Calculated properties

[PET-MAD-S 1.6 (machine-learned potential)] BeZnSeTe in No. 156, +0.75% equibiaxial strain in (0001): direction-averaged lattice contribution to the thermal conductivity at 300 K = 19.01 W m-1 K-1, basal-plane (⊥ c) lattice thermal conductivity at T = 300 K = 20.18 W m-1 K-1, lattice thermal conductivity κL along c at 300 K = 16.67 W m-1 K-1, average κL at 300 K (isotopically pure) = 20.48 W m-1 K-1
[PET-OMAD-S (machine-learned potential)] zinc-blende aluminum phosphide in No. 216, +2% uniaxial strain parallel to [111]: direction-averaged lattice contribution to the thermal conductivity at 300 K = 82.67 W m-1 K-1, basal-plane (⊥ c) lattice thermal conductivity at T = 300 K = 83.63 W m-1 K-1, lattice thermal conductivity κL along c at 300 K = 80.75 W m-1 K-1, average κL at 300 K (isotopically pure) = 82.67 W m-1 K-1 [experimental value: unstrained AlP (F-43m): thermal conductivity = 0.9 W/(cm K) (300 K); unstrained AlP (zincblende, F-43m): thermal conductivity = 0.9 W/(cm K)]
[PET-OMAD-S (machine-learned potential)] double perovskite Ba2ZnMoO6: direction-averaged lattice contribution to the thermal conductivity at 300 K = 3.407 W m-1 K-1, average κL at 300 K (isotopically pure) = 3.440 W m-1 K-1
[PET-MAD-S 1.6+D3(BJ) (machine-learned potential)] ordered AlSb0.5P0.5 in No. 115: direction-averaged lattice contribution to the thermal conductivity at 300 K = 40.54 W m-1 K-1, basal-plane (⊥ c) lattice thermal conductivity at T = 300 K = 43.01 W m-1 K-1, lattice thermal conductivity κL along c at 300 K = 35.60 W m-1 K-1, average κL at 300 K (isotopically pure) = 41.59 W m-1 K-1
[PET-OMat-S (machine-learned potential)] zinc-blende ZnS in F-43m, -1.5% biaxial strain in the (001) plane: direction-averaged lattice contribution to the thermal conductivity at 300 K = 38.10 W m-1 K-1, basal-plane (⊥ c) lattice thermal conductivity at T = 300 K = 36.93 W m-1 K-1, lattice thermal conductivity κL along c at 300 K = 40.46 W m-1 K-1, average κL at 300 K (isotopically pure) = 43.31 W m-1 K-1 [experimental value: unstrained ZnS (F-43m): thermal conductivity = 27 W/(m K) (300 K); unstrained ZnS (cubic, F-43m): thermal conductivity = 0.27 W/(cm K) (300 K); unstrained ZnS (zincblende, F-43m): thermal conductivity = 26.4 W/(m K) (273 K, natural mineral)]
[PET-OMat-S (machine-learned potential)] B1 strontium sulfide, under an applied pressure of 4 GPa: direction-averaged lattice contribution to the thermal conductivity at 300 K = 17.53 W m-1 K-1, average κL at 300 K (isotopically pure) = 17.74 W m-1 K-1
[PET-OMAD-S (machine-learned potential)] InGa2P3 in I-4m2: direction-averaged lattice contribution to the thermal conductivity at 300 K = 42.00 W m-1 K-1, basal-plane (⊥ c) lattice thermal conductivity at T = 300 K = 47.28 W m-1 K-1, average κL at 300 K (isotopically pure) = 43.58 W m-1 K-1
[PET-OMAD-S (machine-learned potential)] ordered Sc0.5In0.25Ga0.25N in No. 166: direction-averaged lattice contribution to the thermal conductivity at 300 K = 7.117 W m-1 K-1, basal-plane (⊥ c) lattice thermal conductivity at T = 300 K = 8.400 W m-1 K-1, lattice thermal conductivity κL along c at 300 K = 4.553 W m-1 K-1, average κL at 300 K (isotopically pure) = 7.136 W m-1 K-1
[DFT (PBEsol)] zinc-blende cadmium selenide: direction-averaged lattice contribution to the thermal conductivity at 300 K = 8.603 W m-1 K-1, average κL at 300 K (isotopically pure) = 8.901 W m-1 K-1 [experimental value: CdSe (wurtzite, P63mc): thermal conductivity = 6.2 W/(m K) (single crystal)]
[PET-OMat-S (machine-learned potential)] ordered AlAs0.5Sb0.5 in No. 115, under an applied pressure of 1 GPa: direction-averaged lattice contribution to the thermal conductivity at 300 K = 36.98 W m-1 K-1, basal-plane (⊥ c) lattice thermal conductivity at T = 300 K = 38.86 W m-1 K-1, lattice thermal conductivity κL along c at 300 K = 33.20 W m-1 K-1, average κL at 300 K (isotopically pure) = 37.58 W m-1 K-1
[PET-OMat-S (machine-learned potential)] C in Fd-3m, at 4 GPa: direction-averaged lattice contribution to the thermal conductivity at 300 K = 2266 W m-1 K-1, average κL at 300 K (isotopically pure) = 3182 W m-1 K-1 [experimental value: C (diamond, Fd-3m) at ambient pressure: thermal conductivity = 2000 W/(m K) (type I)]
[PET-OMAD-S (machine-learned potential)] MgZnO2 in R-3m, +0.75% biaxial strain in the (11-20) plane: direction-averaged lattice contribution to the thermal conductivity at 300 K = 8.838 W m-1 K-1, basal-plane (⊥ c) lattice thermal conductivity at T = 300 K = 9.651 W m-1 K-1, lattice thermal conductivity κL along c at 300 K = 7.211 W m-1 K-1, average κL at 300 K (isotopically pure) = 9.018 W m-1 K-1
[PET-OMAD-S (machine-learned potential)] anatase-type tin dioxide: direction-averaged lattice contribution to the thermal conductivity at 300 K = 19.30 W m-1 K-1, basal-plane (⊥ c) lattice thermal conductivity at T = 300 K = 19.44 W m-1 K-1, lattice thermal conductivity κL along c at 300 K = 19.01 W m-1 K-1, average κL at 300 K (isotopically pure) = 19.76 W m-1 K-1 [experimental value: SnO2 (P42/mnm): thermal conductivity = 0.295 W/(cm K), or 29.5 W/(m K) (ceramic, 338.2 K, 98 wt% SnO2, bulk density 6.5 g/cm3); SnO2 (rutile, P42/mnm): thermal conductivity = 55 W/(m K) (in the basal plane); SnO2 (tetragonal, P42/mnm): thermal conductivity = 51.4 W/(m K) (single crystal, along c, 298 K, laser flash)]
[PET-OMat-S (machine-learned potential)] BN (boron nitride) in No. 216, +1% equibiaxial strain in (110): direction-averaged lattice contribution to the thermal conductivity at 300 K = 671.2 W m-1 K-1, average κL at 300 K (isotopically pure) = 1395 W m-1 K-1 [experimental value: unstrained BN (cubic, F-43m): thermal conductivity = 760 W/(m K) (300 K)]
[PET-MAD-S 1.6 (machine-learned potential)] KYO2 in No. 166: direction-averaged lattice contribution to the thermal conductivity at 300 K = 7.494 W m-1 K-1, basal-plane (⊥ c) lattice thermal conductivity at T = 300 K = 9.454 W m-1 K-1, lattice thermal conductivity κL along c at 300 K = 3.572 W m-1 K-1, average κL at 300 K (isotopically pure) = 7.534 W m-1 K-1
[DFT (PBEsol)] Be2SeS in P-4m2, 1 + 1 superlattice: direction-averaged lattice contribution to the thermal conductivity at 300 K = 85.58 W m-1 K-1, basal-plane (⊥ c) lattice thermal conductivity at T = 300 K = 94.99 W m-1 K-1, lattice thermal conductivity κL along c at 300 K = 66.75 W m-1 K-1, average κL at 300 K (isotopically pure) = 117.7 W m-1 K-1
[PET-OMAD-S (machine-learned potential)] wurtzite aluminum arsenide: direction-averaged lattice contribution to the thermal conductivity at 300 K = 57.15 W m-1 K-1, basal-plane (⊥ c) lattice thermal conductivity at T = 300 K = 56.70 W m-1 K-1, lattice thermal conductivity κL along c at 300 K = 58.04 W m-1 K-1, average κL at 300 K (isotopically pure) = 57.15 W m-1 K-1 [experimental value: AlAs (F-43m): thermal conductivity = 84 W/(m K) (bulk, approximate value); AlAs (sphalerite, F-43m): thermal conductivity = 84 W/(m K) (300 K)]
[PET-OMat-S (machine-learned potential)] ordered Sc0.5Al0.5N in No. 156: direction-averaged lattice contribution to the thermal conductivity at 300 K = 50.64 W m-1 K-1, basal-plane (⊥ c) lattice thermal conductivity at T = 300 K = 60.68 W m-1 K-1, lattice thermal conductivity κL along c at 300 K = 30.57 W m-1 K-1, average κL at 300 K (isotopically pure) = 50.67 W m-1 K-1
[PET-OMat-S (machine-learned potential)] ordered Sc0.5Ga0.5N in No. 115: direction-averaged lattice contribution to the thermal conductivity at 300 K = 48.74 W m-1 K-1, basal-plane (⊥ c) lattice thermal conductivity at T = 300 K = 55.18 W m-1 K-1, lattice thermal conductivity κL along c at 300 K = 35.85 W m-1 K-1, average κL at 300 K (isotopically pure) = 50.01 W m-1 K-1
[DFT (PBEsol)] cubic BAs in F-43m, at 12 GPa: direction-averaged lattice contribution to the thermal conductivity at 300 K = 1217 W m-1 K-1, average κL at 300 K (isotopically pure) = 1374 W m-1 K-1 [experimental value: BAs (zincblende, F-43m): thermal conductivity = 1000 W/(m K) (single crystal, grown by CVT with NH4I)]
[PET-OMat-S (machine-learned potential)] ordered In0.5Al0.5P in No. 115: direction-averaged lattice contribution to the thermal conductivity at 300 K = 34.46 W m-1 K-1, basal-plane (⊥ c) lattice thermal conductivity at T = 300 K = 38.81 W m-1 K-1, lattice thermal conductivity κL along c at 300 K = 25.75 W m-1 K-1, average κL at 300 K (isotopically pure) = 34.55 W m-1 K-1
[PET-OMAD-S (machine-learned potential)] antifluorite lithium oxide, -1% equibiaxial strain in (001): direction-averaged lattice contribution to the thermal conductivity at 300 K = 20.90 W m-1 K-1, basal-plane (⊥ c) lattice thermal conductivity at T = 300 K = 20.55 W m-1 K-1, lattice thermal conductivity κL along c at 300 K = 21.62 W m-1 K-1, average κL at 300 K (isotopically pure) = 21.59 W m-1 K-1
[PET-OMAD-S (machine-learned potential)] α-lithium aluminum oxide: direction-averaged lattice contribution to the thermal conductivity at 300 K = 19.81 W m-1 K-1, basal-plane (⊥ c) lattice thermal conductivity at T = 300 K = 25.54 W m-1 K-1, lattice thermal conductivity κL along c at 300 K = 8.347 W m-1 K-1, average κL at 300 K (isotopically pure) = 20.39 W m-1 K-1 [experimental value: LiAlO2 (P41212): thermal conductivity = 13.5 W/(m K) (300 K, experimental value quoted from Ortiz et al.)]
[PET-OMat-S (machine-learned potential)] α-rhombohedral boron: direction-averaged lattice contribution to the thermal conductivity at 300 K = 126.5 W m-1 K-1, basal-plane (⊥ c) lattice thermal conductivity at T = 300 K = 105.6 W m-1 K-1, lattice thermal conductivity κL along c at 300 K = 168.2 W m-1 K-1, average κL at 300 K (isotopically pure) = 152.8 W m-1 K-1 [experimental value: B (phase not stated): thermal conductivity = 27.5 W/(m K) (300 K); B (β, R-3m): thermal conductivity = 27.6 W/(m K) (300 K); B (β-rhombohedral, R-3m): thermal conductivity = 0.276 W/(cm K), or 27.6 W/(m K) (polycrystal, 300 K, recommended value, high purity)]
[PET-MAD-S 1.6 (machine-learned potential)] B4SbP3 in No. 215: direction-averaged lattice contribution to the thermal conductivity at 300 K = 159.0 W m-1 K-1, average κL at 300 K (isotopically pure) = 187.1 W m-1 K-1
[DFT (PBEsol)] half-Heusler LiMgP in No. 216 (remark: doubtful): direction-averaged lattice contribution to the thermal conductivity at 300 K = 11.31 W m-1 K-1, average κL at 300 K (isotopically pure) = 11.70 W m-1 K-1
[PET-OMAD-S (machine-learned potential)] CaZn2P2 in No. 164: direction-averaged lattice contribution to the thermal conductivity at 300 K = 5.665 W m-1 K-1, basal-plane (⊥ c) lattice thermal conductivity at T = 300 K = 6.250 W m-1 K-1, lattice thermal conductivity κL along c at 300 K = 4.495 W m-1 K-1, average κL at 300 K (isotopically pure) = 5.839 W m-1 K-1 [experimental value: thermal conductivity = 3.3 W/(m K) (295 K, experimental lattice thermal conductivity)]
[DFT (PBEsol)] rock-salt strontium selenide in No. 225, under an applied pressure of 2 GPa: direction-averaged lattice contribution to the thermal conductivity at 300 K = 19.54 W m-1 K-1, average κL at 300 K (isotopically pure) = 20.96 W m-1 K-1
[DFT (PBEsol)] sphalerite zinc selenide, +1% uniaxial strain parallel to [001]: direction-averaged lattice contribution to the thermal conductivity at 300 K = 19.30 W m-1 K-1, basal-plane (⊥ c) lattice thermal conductivity at T = 300 K = 19.10 W m-1 K-1, lattice thermal conductivity κL along c at 300 K = 19.70 W m-1 K-1, average κL at 300 K (isotopically pure) = 20.29 W m-1 K-1 [experimental value: unstrained ZnSe (F-43m): thermal conductivity = 0.19 W/(cm K) (298 K), thermal conductivity = 0.19 W/(cm K) (300 K, lattice part); unstrained ZnSe (sphalerite, F-43m): thermal conductivity = 19 W/(m K)]
[DFT (PBEsol)] Na2Te (sodium telluride) in No. 225 (remark: doubtful): direction-averaged lattice contribution to the thermal conductivity at 300 K = 3.698 W m-1 K-1, average κL at 300 K (isotopically pure) = 3.734 W m-1 K-1
[PET-MAD-S 1.6 (machine-learned potential)] MgZn2O3 in No. 119: direction-averaged lattice contribution to the thermal conductivity at 300 K = 36.63 W m-1 K-1, basal-plane (⊥ c) lattice thermal conductivity at T = 300 K = 41.33 W m-1 K-1, average κL at 300 K (isotopically pure) = 39.72 W m-1 K-1
[PET-MAD-S 1.6 (machine-learned potential)] NaSrSb in No. 189 (remark: doubtful): direction-averaged lattice contribution to the thermal conductivity at 300 K = 2.111 W m-1 K-1, basal-plane (⊥ c) lattice thermal conductivity at T = 300 K = 1.847 W m-1 K-1, lattice thermal conductivity κL along c at 300 K = 2.640 W m-1 K-1, average κL at 300 K (isotopically pure) = 2.118 W m-1 K-1